hexagonal Y2STe2 in P-6m2, no. 187 was studied in DFT-PBE, where its formation energy equals -1.5 eV/atom.
hexagonal iron selenide FeSe2 in P6_3/mmc, no. 194 was studied in DFT (LDA), where its density of states within about 0.2 eV of the Fermi level equals 0.634 states/eV per atom, its spin polarisation near the Fermi level equals -5.84 % and its largest spin moment on one atom equals 1.749 μB.
Within GW (G0W0@PBE), monoclinic As2SiTeO8 in Pm, no. 6 is found to have a calculated smallest direct gap of 3.321 eV.
tetragonal SnCa2GeF8 in P4mm, no. 99 was studied in DFT (LDA), where its calculated band gap equals 3.7 eV.
Within DFT-PBE, tetragonal TaMoIn6 intermetallic in P4/mmm, no. 123 is found to have a volume of 21 Å³/atom.
Within DFT-PBEsol, monoclinic AuAg intermetallic in Pm, no. 6 is found to have a formation energy of 0.0 eV/atom. In the lab, Ag0.5Au0.5 (alloy, Fm-3m) shows a formation enthalpy of -0.95 kcal/mol (solid solution).
tetragonal scandium cobalt phosphide Sc4CoP in P4/mcc, no. 124 was studied in DFT-PBE, where its largest spin moment on one atom equals 0.000 μB.
SnSiO4 in I-4 was studied in PET-MAD-S 1.6 (machine-learned potential), where its lowest optical phonon at the zone centre (negative if imaginary) equals 123.8 cm⁻¹.
monoclinic AuCu3Sn4 intermetallic in P2/m, no. 10 was studied in SevenNet-0 (machine-learned potential), where its lowest optical phonon at the zone centre (negative if imaginary) equals 27.93 cm⁻¹.
tetragonal calcium nickel phosphide Ca2Ni6P5 in I4/mmm, no. 139 (-1.5% strain applied along the [001] axis) was studied in DFT-PBEsol, where its volume equals 13 Å³/atom.
Within DFT-PBEsol, β-Pt2Si is found to have a volume of 14 Å³/atom. When Pt2Si (I4/mmm) is measured, the volume is 15.49 Å³/atom (diffraction).
gamma-TeO2 (+2.4% strain applied along the [100] axis) was studied in GLLB-SC, where its calculated band gap equals 4.8 eV. In the lab, unstrained TeO2 (amorphous) shows an optical gap of 3.37 eV.
Within DFT-r2SCAN, orthorhombic barium titanium tin oxide Ba3Ti2SnO9 in Cmm2, no. 35 (+2.4% strain applied along the [010] axis) is found to have a longest distance from O to its first shell of neighbours of 2.097 Å and a mean transverse strain of -0.624 %.
alpha-quartz GeO2 (biaxially strained by +3% in the (0001) plane) was studied in DFT-PBEsol (remark: doubtful), where its hole mass (harmonic mean over directions) equals 3.548 m_e.
trigonal tin gallium telluride Sn2Ga2Te5 in P-3m1, no. 164 (same cell size and shape as Ge2Ga2Te5) was studied in r2SCAN+rVV10, where its mean distance to the nearest neighbour equals 2.869 Å and its mean distance from the Sn site to its 6 nearest neighbours equals 3.025 Å.
cubic rubidium calcium cadmium chloride Rb4Ca3CdCl12 in Im-3m, no. 229 (+1.5% strain applied along the [001] axis) was studied in PET-MAD-S 1.6 (machine-learned potential), where its energy relative to the unstrained cell equals 1.138 meV/atom and its uniaxial stress, positive in tension equals 0.769 GPa.